First-principles data

- ZrS2 [Pnnm]: HSEsol magnetic moment per atom 0.0 μB per atom
- RuNiP [F-43m]: r2SCAN magnetic moment per atom 0.0 μB per atom
- La3WO9B [P63]: r2SCAN volume 14 Å³/atom; vs experiment: volume 13.25 Å³/atom (diffraction)
- γ-CuI [F-43m]: an optimally tuned hybrid with spin-orbit coupling theoretical band gap 3.0 eV; vs experiment: band gap 3.1 eV (zincblende)
- full-Heusler TiFe2Si: PBEsol formation enthalpy -0.8 eV/atom
- PbPdBa2(101) surface [P21/m]: PBEsol surface energy σ 0.5 J/m^2
- RbGaSe3 [R-3]: HSE06 theoretical minimum direct energy gap 2.61 eV
- GaSc3O6 [P21/m]: r²SCAN+rVV10 mass density 4.34 g cm⁻³, formation energy with respect to competing phases 84 meV atom⁻¹, E_coh 6.67 eV/atom
- Al3Ga4Zn2Ni9 [P31m], slab: large: r2SCAN r²SCAN adsorption energy of H -0.52 eV, CH3 adsorption energy (r2SCAN) 0.65 eV, r²SCAN adsorption energy difference ΔE_H − ΔE_CH3 -1.17 eV
- TiPdPt2 [P4/mmm], (212) surface: r2SCAN surface energy σ 2.1 J/m^2
- WZr15O9N16 [R3]: PBEsol magnetic moment per atom 0.0 μB per atom
- cubic perovskite MoNaO3: r²SCAN+rVV10 (remark: the magnetic order is undecided) largest atomic magnetic moment 0.09 μ_B, volume magnetization μ0M 0.03 T, abs(P(EF)) 4 %, magnetic energy difference ΔE = E_other − EFM (lowest-energy other order) 1 meV per magnetic atom
- Hg2MnHf2 [I4/mmm]: r2SCAN mass density 14.11 g cm⁻³, formation energy with respect to competing phases 104 meV atom⁻¹, E_coh 3.40 eV/atom, electronic density of states at the Fermi level N(EF) 0.50 per eV per atom
- TbSnGe [Cmcm]: r2SCAN mass density 8.12 g cm⁻³, formation energy with respect to competing phases -8 meV atom⁻¹, electronic density of states at the Fermi level N(EF) 0.40 per eV per atom
- GaBe2LiSe4 [I-4]: r2SCAN magnetic moment per atom 0.0 μB per atom
- Ga3Cu6Zr17Sc2Si25S4 [Amm2]: r2SCAN formation enthalpy -0.8 eV/atom